Relaxed structures from a DFT study of γ-InSe (R3m) with Cd on 2% of the In sites (3.4×10²⁰ cm⁻³); bulk layered crystal, periodic array of neutral dopants, site beside 3 Se and 1 In (in its layer's upper half, along z), at the undoped r2SCAN+rVV10 lattice

They can include metastable forms, forms that only their symmetry keeps from distorting, and reference structures, such as a clean host or a free molecule. Many lattices were held, and may come from another functional.

A doped cell (1 Cd, 49 In and 50 Se atoms), relaxed in r2SCAN+rVV10 on the undoped crystal's lattice:
100
Lattice="-10.048 -5.8012 8.4174 -10.048 5.8012 -8.4174 0 -11.6024 -8.4174" pbc="T T T"
In -10.048 -5.801 -14.191
Se -12.045 -6.954 -12.804
Se -8.051 -6.954 -12.804
Se -10.048 -3.495 -12.804
Se -16.078 -9.283 -9.698
Se -12.056 -9.28 -9.71
Se -8.04 -9.28 -9.71
Se -4.017 -9.283 -9.698
Se -14.065 -5.801 -9.71
Se -10.048 -5.801 -9.712
Se -6.031 -5.801 -9.71
Se -12.057 -2.323 -9.71
Se -8.039 -2.323 -9.71
Se -10.048 1.162 -9.698
In -14.072 -8.124 -8.443
In -10.048 -8.121 -8.445
In -6.024 -8.124 -8.443
In -12.057 -4.641 -8.445
In -8.039 -4.641 -8.445
In -10.048 -1.155 -8.443
In -16.092 -11.616 -5.663
In -12.058 -11.601 -5.653
In -8.038 -11.601 -5.653
In -4.004 -11.616 -5.663
In -18.106 -8.129 -5.663
In -14.073 -8.125 -5.655
In -10.048 -8.124 -5.655
In -6.023 -8.125 -5.655
In -1.99 -8.129 -5.663
In -16.076 -4.642 -5.653
In -12.059 -4.64 -5.655
In -8.037 -4.64 -5.655
In -4.02 -4.642 -5.653
In -14.066 -1.161 -5.653
In -10.048 -1.154 -5.655
In -6.03 -1.161 -5.653
In -12.061 2.341 -5.663
In -8.035 2.341 -5.663
Se -14.066 -12.759 -4.387
Se -10.048 -12.758 -4.383
Se -6.03 -12.759 -4.387
Se -16.083 -9.286 -4.402
Se -12.058 -9.279 -4.386
Se -8.038 -9.279 -4.386
Se -4.012 -9.286 -4.402
Se -18.082 -5.802 -4.387
Se -14.065 -5.803 -4.386
Se -10.048 -5.801 -4.389
Se -6.031 -5.803 -4.386
Se -2.013 -5.802 -4.387
Se -16.073 -2.323 -4.383
Se -12.054 -2.322 -4.386
Se -8.041 -2.322 -4.386
Se -4.023 -2.323 -4.383
Se -14.064 1.157 -4.387
Se -10.048 1.168 -4.402
Se -6.032 1.157 -4.387
Se -10.048 -15.038 -1.333
Se -12.063 -11.59 -1.288
Se -8.033 -11.59 -1.288
Se -14.068 -8.122 -1.289
Se -10.048 -8.115 -1.285
Se -6.028 -8.122 -1.289
Se -16.068 -4.652 -1.288
Se -4.028 -4.652 -1.288
Se -12.052 -4.644 -1.285
Se -8.044 -4.644 -1.285
Se -18.047 -1.183 -1.333
Se -14.053 -1.162 -1.288
Se -10.048 -1.16 -1.289
Se -6.042 -1.162 -1.288
Se -2.048 -1.183 -1.333
In -12.025 -13.934 -0.04
In -8.071 -13.934 -0.04
In -14.068 -10.443 -0.024
In -10.048 -10.443 -0.024
In -6.028 -10.443 -0.024
In -16.077 -6.962 -0.024
In -12.06 -6.963 -0.017
In -8.036 -6.963 -0.017
In -4.018 -6.962 -0.024
In -14.068 -3.48 -0.024
In -10.048 -3.477 -0.017
In -6.028 -3.48 -0.024
In -18.08 -3.446 -0.04
In -2.016 -3.446 -0.04
In -16.103 -0.023 -0.04
In -12.058 0.001 -0.024
In -8.038 0.001 -0.024
In -3.993 -0.023 -0.04
In -10.048 -10.445 2.769
In -12.059 -6.962 2.775
In -8.037 -6.962 2.775
In -14.07 -3.479 2.769
In -10.048 -3.479 2.775
In -6.026 -3.479 2.769
Se -10.048 -8.123 4.038
Se -12.058 -4.64 4.038
Se -8.038 -4.64 4.038
Cd -10.048 -5.801 8.314

A doped cell (1 Cd, 49 In and 50 Se atoms), relaxed in r2SCAN+rVV10 on the undoped crystal's lattice:
100
Lattice="-10.048 -5.8012 8.4174 -10.048 5.8012 -8.4174 0 -11.6024 -8.4174" pbc="T T T"
In -10.054 -5.805 -14.077
Se -12.059 -6.962 -12.818
Se -8.038 -6.96 -12.809
Se -10.046 -3.481 -12.809
Se -16.077 -9.282 -9.715
Se -12.056 -9.281 -9.713
Se -8.04 -9.282 -9.706
Se -4.018 -9.282 -9.706
Se -14.066 -5.801 -9.713
Se -10.046 -5.8 -9.713
Se -6.029 -5.801 -9.706
Se -12.058 -2.322 -9.706
Se -8.039 -2.32 -9.706
Se -10.047 1.161 -9.706
In -14.067 -8.121 -8.449
In -10.049 -8.122 -8.444
In -6.029 -8.126 -8.44
In -12.058 -4.641 -8.444
In -8.04 -4.642 -8.442
In -10.052 -1.158 -8.44
In -16.077 -11.603 -5.658
In -12.051 -11.606 -5.659
In -18.087 -8.122 -5.658
In -14.067 -8.122 -5.658
In -10.046 -8.119 -5.655
In -2.012 -8.119 -5.655
In -16.077 -4.634 -5.659
In -12.054 -4.641 -5.655
In -8.04 -4.642 -5.651
In -4.018 -4.642 -5.651
In -6.029 -1.159 -5.651
In -8.037 2.317 -5.655
In -8.005 -11.613 -5.641
In -4.052 -11.613 -5.641
In -6.029 -8.123 -5.648
In -10.049 -1.159 -5.648
In -14.06 -1.126 -5.641
In -12.083 2.297 -5.641
Se -14.068 -12.761 -4.392
Se -10.046 -12.764 -4.4
Se -16.077 -9.282 -4.39
Se -12.059 -9.282 -4.392
Se -8.045 -9.271 -4.388
Se -4.012 -9.271 -4.388
Se -18.085 -5.802 -4.392
Se -14.068 -5.802 -4.392
Se -10.048 -5.801 -4.384
Se -6.029 -5.797 -4.385
Se -2.01 -5.801 -4.384
Se -16.077 -2.318 -4.4
Se -12.051 -2.332 -4.388
Se -8.035 -2.322 -4.385
Se -4.023 -2.322 -4.385
Se -10.035 1.161 -4.388
Se -6.029 1.16 -4.384
Se -6.029 -12.715 -4.346
Se -14.026 1.136 -4.346
Se -10.049 -15.082 -1.296
Se -12.059 -11.602 -1.296
Se -8.04 -11.602 -1.296
Se -14.067 -8.122 -1.289
Se -10.047 -8.123 -1.288
Se -6.029 -8.113 -1.279
Se -16.077 -4.643 -1.296
Se -12.058 -4.64 -1.288
Se -8.025 -4.633 -1.295
Se -4.032 -4.633 -1.295
Se -18.086 -1.162 -1.296
Se -14.067 -1.162 -1.296
Se -10.041 -1.164 -1.279
Se -6.029 -1.175 -1.295
Se -2.017 -1.164 -1.279
In -12.057 -13.923 -0.027
In -8.039 -13.923 -0.032
In -14.065 -10.443 -0.025
In -10.048 -10.443 -0.027
In -6.029 -10.437 -0.032
In -16.077 -6.959 -0.025
In -12.054 -6.959 -0.023
In -8.041 -6.939 -0.018
In -4.017 -6.939 -0.018
In -18.086 -3.48 -0.027
In -14.067 -3.48 -0.027
In -10.03 -3.494 -0.018
In -2.027 -3.494 -0.018
In -16.077 -0.001 -0.032
In -12.053 -0.002 -0.032
In -8.018 -0.009 -0.018
In -4.04 -0.009 -0.018
In -6.029 -3.481 0.091
In -10.051 -10.442 2.762
In -12.056 -6.961 2.769
In -8.045 -6.927 2.776
In -14.069 -3.484 2.762
In -10.022 -3.504 2.776
Cd -6.029 -3.481 2.839
Se -10.054 -8.133 4.029
Se -12.071 -4.641 4.029
Se -8.08 -4.665 4.072
In -10.052 -5.804 8.386
